Formula; Symmetry; Case; Theory; Remark; Result; observed
Rb2AgVS4; Fddd; -; GGA-PBE; -; volume per atom 29.8 Å3/atom; volume = 28.16 Å³/atom (diffraction)
omeiite (OsAs2); Pnnm; -; optB86b-vdW; -; "a-axis length 5.448 Å; b-axis length 6.225 Å; unit-cell edge length c 3.033 Å"; a = 5.412, b = 6.19, c = 3.013 Å (diffraction, on the paper's own axes)
vanadium(III) oxychloride; #59; -; GGA-PBE; -; volume per atom 18.6 Å3/atom; volume = 16.44 Å³/atom (diffraction)
hauerite (MnS2); Pa-3; -; BLYP; -; calculated E_gap 0.49 eV; band gap = 2.0 eV (approximate value quoted from Zhou et al.)
delta-yttrium dihydride; #225; -; r2SCAN+D3; -; a-axis length 5.177 Å; a = 5.2 Å (fcc (beta phase, fluorite type), 300 K, quoted from earlier experiments)
KBaB5O9; #14; -; HSE; -; ΔH_f -2.66 eV per atom; -
RbTbSe2; #166; -; vdW-DF3-opt2; 4f levels left out; calculated min. direct gap 2.47 eV; -
Heusler Rh2MnSn; #225; -; revPBE+D3; -; ΔH_f -0.47 eV per atom; -
L12 Fe3Pt; #221; -; vdW-DF-cx; -; a-axis length 3.689 Å; a = 3.73 Å (L1_2 cubic)
Y2Fe14B; #136; -; PBE+D3; -; ΔH_f -0.10 eV per atom; -
3R-zirconium dichloride; #160; -; r2SCAN+rVV10; -; ΔH_f -2.04 eV per atom; ZrCl2 (phase not stated): formation enthalpy = -502 kJ/mol (298.15 K)
thio-LISICON Li4GeS4; -; geometry optimized with r2SCAN; r2SCAN0; -; calculated E_gap 4.56 eV; band gap = 4.13 eV (orthorhombic)
rhombohedral bismuth; #166; -; B3LYP; -; volume per atom 42.0 Å3/atom; volume = 35.39 Å³/atom (diffraction)
LiIn; #227; -; rev-vdW-DF2; -; "single-crystal elastic constant C33 36.0 GPa; single-crystal elastic constant C44 26.2 GPa; single-crystal elastic constant C66 26.2 GPa"; C44 = 26.66 GPa (single crystal, 293 K, ultrasonic)
manganese bismuth telluride; #166; -; GGA-PBEsol; -; highest Γ-point phonon frequency including LO-TO splitting 149 cm⁻¹; -
NaCl-type ytterbium monosulfide; -; -; r2SCAN0; -; high-frequency dielectric constant 5.80; -
ErAu2; #139; geometry optimized with r2SCAN; RPA; -; ΔH_f -0.90 eV per atom; -
nickelphosphide (trinickel phosphide); -; -; PBE+U; -; "G_iso 48.8 GPa; Young's modulus of a randomly oriented polycrystal 133 GPa; isotropic Poisson ratio ν 0.365; single-crystal elastic constant C11 228 GPa; single-crystal elastic constant C12 135 GPa; single-crystal elastic constant C13 129 GPa"; -
Fe2GeO4; Fd-3m; -; HSE06+D3; D3 may have made this false; a-axis length 8.373 Å; a = 8.411 Å (spinel, normal spinel)
monazite-type lanthanum vanadate; -; -; r²SCAN; -; "a-axis length 6.721 Å; b-axis length 7.285 Å; unit-cell edge length c 8.395 Å; beta 125.71 °"; b = 7.276, c = 6.717 Å (monoclinic monazite, 300 K, P21/n setting, powder XRD, on the paper's own axes)
Eu2O2(SO4); C2/c; -; HSE06+D3; -; "a-axis length 13.693 Å; b-axis length 4.147 Å; unit-cell edge length c 8.033 Å; beta 107.42 °"; -
lead; #225; -; AM05; -; bulk modulus K 45 GPa; bulk modulus = 43 GPa (fcc)
marcasite-type ruthenium diarsenide; -; -; vdW-DF3-opt2; -; "a-axis length 5.457 Å; b-axis length 6.211 Å; unit-cell edge length c 2.996 Å"; a = 5.41, b = 6.17 Å (on the paper's own axes)
A15 V3Si; Pm-3n; -; vdW-DF2; -; magnetic moment 0.00 Bohr magnetons per atom; -